With r2SCAN meta-GGA, we obtain for Ba₂ThO₄ (space group I4/mmm, tetragonal) a cell volume per atom of 20.2 Å^3/atom. Calculations on Y₂PtAs (space group Cmcm, orthorhombic) with r²SCAN+rVV10 yield a cell volume per atom of 23.3 Å^3/atom. Calculations on YbMnSi (space group Pnma, orthorhombic) with r2SCAN meta-GGA yield a cell volume per atom of 19.1 Å^3/atom. Experimentally, it has a volume of 17.87 Å³/atom (diffraction). With GGA-PBE, we obtain for CaRh₂B₂ (space group Fddd, orthorhombic) a cell volume per atom of 14.6 Å^3/atom. When CaRh2B2 (Fddd) is measured, the volume is 14.29 Å³/atom (diffraction). With r²SCANh, we obtain for ordered Mg₀.₇₅Zn₀.₂₅S (space group P-43m, cubic) a cell volume per atom of 21.8 Å^3/atom. Calculations on Pu₃Hf₆C₅ (space group R-3m, rhombohedral) with GGA-PBE yield a cell volume per atom of 15.9 Å^3/atom. Calculations on Sc3TiFe2Si4 (space group Cm) with r2SCAN meta-GGA yield a cell volume per atom of 15.8 Å^3/atom. With HSE06 hybrid DFT, we obtain for TlCuThTeSe₂ (space group Cmcm, orthorhombic) a cell volume per atom of 30.8 Å^3/atom. Calculations on ordered K₀.₇₅Li₀.₂₅SbO₃ (space group R3, rhombohedral) with r2SCAN meta-GGA yield a cell volume per atom of 15.3 Å^3/atom. With r²SCAN+U, we obtain for CsFe₂F₅ (space group I4/mmm, tetragonal) a cell volume per atom of 19.4 Å^3/atom. Calculations on LaCu₃O₄ (space group Pm-3n, cubic) with GGA-PBE yield a cell volume per atom of 12.2 Å^3/atom. With r2SCAN meta-GGA, we obtain for ordered Hf₀.₇₅Zr₀.₂₅O₂ (space group P1, triclinic) a cell volume per atom of 11.6 Å^3/atom. With r2SCAN meta-GGA, we obtain for CaMg₂TeO₆ (space group P-1, triclinic) a cell volume per atom of 12.2 Å^3/atom. With GGA-PBE, we obtain for CsMn₄As₃ (space group P4/mmm, tetragonal) a cell volume per atom of 22.5 Å^3/atom. Calculations on Li₄Mg₂P₂Te (space group P3m1, trigonal) with r²SCANh yield a cell volume per atom of 19.3 Å^3/atom. With r²SCAN+rVV10, we obtain for LaZnNS (space group P3m1) a cell volume per atom of 19.3 Å^3/atom. With r²SCAN+U, we obtain for LiFeSi₂O₆ (space group P3₂, trigonal) a cell volume per atom of 25.9 Å^3/atom. Experiment gives LiFeSi2O6 (C2/c) a volume of 10.39 Å³/atom (diffraction). Calculations on K₃Hg₂Bi₃ (space group Cmcm, orthorhombic) with DFT-LDA yield a cell volume per atom of 32.1 Å^3/atom. Calculations on NiTeI (space group P4₂/mmc, tetragonal) with r2SCAN meta-GGA yield a cell volume per atom of 26.9 Å^3/atom. With r2SCAN meta-GGA, we obtain for Er₂NiSb₂ (space group R3m, rhombohedral) a cell volume per atom of 23.9 Å^3/atom. With GGA-PBE, we obtain for H3B7O9 (space group R3) a cell volume per atom of 27.4 Å^3/atom. With GGA-PBE, we obtain for Ag2HgI4 (space group I-4) a cell volume per atom of 40.0 Å^3/atom. Measurements on Ag2HgI4 (I-4) find a volume of 36.01 Å³/atom (diffraction). With r²SCAN+D4, we obtain for Si2H5Cl2 (space group P1) a cell volume per atom of 17.9 Å^3/atom. With PBE0, we obtain for rhombohedral cesium lead trifluoride a cell volume per atom of 22.8 Å^3/atom. In the lab, CsPbF3 (R3c) shows a volume of 21.84 Å³/atom (diffraction).